DFT results

1. Cd1 Sr1 in Pm-3m, no. 221: DFT-PBEsol bulk modulus 28 GPa
2. La1 Lu1 O8 V2 in I-4m2, no. 119: DFT (LDA) bulk modulus 141 GPa
3. zinc-blende CdTe in F-43m, -0.5% biaxial strain in the (110) plane: DFT-PBEsol bulk modulus 43 GPa [measured: unstrained CdTe (zincblende, F-43m): bulk modulus = 42 GPa]
4. ScAu2Mg in Fm-3m: PET-OMAD-S (machine-learned potential) bulk modulus 101 GPa
5. Cl2 Cs1 Na1 in P4/mmm, no. 123: DFT-PBEsol bulk modulus 18 GPa
6. Al3 Zr1 in Pm-3m, no. 221, with the lattice vectors of ZrIr3: DFT-PBE bulk modulus 152 GPa
7. antifluorite Na2Se in Fm-3m, no. 225: DFT-PBEsol bulk modulus 25 GPa
8. Ag1 Rh3 in P4/mmm, no. 123: MACE-MPA-0 (machine-learned potential) bulk modulus 170 GPa
9. alpha-MgH2, ε_[110] = +0.5%, uniaxial: DFT-PBEsol bulk modulus 51 GPa [measured: unstrained MgH2 (P42/mnm): bulk modulus = 43 GPa (give or take 2, at room temperature)]
10. Al2 Ga1 N4 Sc1 in P-42m, no. 111, biaxial ε∥ = +2.4%, (001) plane: DFT-PBEsol bulk modulus 169 GPa
11. diamond (C), at a pressure of 12 GPa: DFT-PBE bulk modulus 477 GPa [measured: C (diamond, Fd-3m) at ambient pressure: bulk modulus = 442 GPa (ultrasonic measurement)]
12. Al2 Rh1 Ru1 in P4/mmm, no. 123, (1+1) SL: DFT-r2SCAN bulk modulus 218 GPa
13. Mg4Se3S in Pm-3m: PET-OMAD-S (machine-learned potential) bulk modulus 67 GPa
14. As1 In3 P2 in P3m1, no. 156: DFT-PBEsol bulk modulus 63 GPa
15. Mo1 N2 V1 in Imm2, no. 44: DFT-PBEsol bulk modulus 372 GPa
16. pyrite FeS2, at a pressure of 20 GPa: PET-OMAD-S (machine-learned potential) bulk modulus 259 GPa [measured: FeS2 (pyrite, Pa-3) at ambient pressure: bulk modulus = 147.4 GPa (adiabatic)]
17. antifluorite Mg2Si, ε_[111] = -1.6%, uniaxial: DFT-PBEsol bulk modulus 58 GPa [measured: unstrained Mg2Si (Fm-3m): bulk modulus = 57 GPa]
18. CsCl-type ScAg: DFT (LDA) bulk modulus 102 GPa
19. defect chalcopyrite ZnGa2S4: DFT-PBEsol bulk modulus 48 GPa
20. P2 Sn1 Zn1 in I-42d, no. 122, with the lattice vectors of ZnSnAs2: DFT-PBEsol bulk modulus 40 GPa [measured: unstrained P2 Sn1 Zn1 (chalcopyrite, I-42d): bulk modulus = 69.4 GPa (298 K)]
21. Ca1 Sr1 Te2 in P4/mmm, no. 123: DFT (LDA) bulk modulus 41 GPa
22. Ti3InN in Pm-3m: DFT-PBEsol bulk modulus 167 GPa
23. B3 BeSe: PET-OMAD-S (machine-learned potential) bulk modulus 76 GPa [measured: bulk modulus = 92 GPa (zincblende)]
24. Ta1 W7 in P-4m2, no. 115: DFT-r2SCAN bulk modulus 301 GPa
25. Li1 N1 Zn1 in F-43m, no. 216: DFT-PBEsol bulk modulus 126 GPa
26. chalcopyrite ZnSnAs2: DFT-PBE bulk modulus 54 GPa
27. wurtzite CuCl in P63mc, no. 186: DFT-PBEsol bulk modulus 62 GPa [measured: CuCl (sphalerite, F-43m): bulk modulus = 39.3 GPa]
28. rock-salt BaS: DFT-PBE bulk modulus 42 GPa [measured: bulk modulus = 55.6 GPa]
29. YPd2Si2 in I4/mmm: DFT-PBEsol bulk modulus 145 GPa
30. Al3 Ni1 Rh1 Ru1 in P4mm, no. 99: PET-OMAD-S (machine-learned potential) bulk modulus 182 GPa
31. C1 N1 Na1 O1 in R3m, no. 160: DFT-PBEsol bulk modulus 27 GPa
32. Ag1 Cu1 Ga1 in P3m1, no. 156: DFT-r2SCAN bulk modulus 106 GPa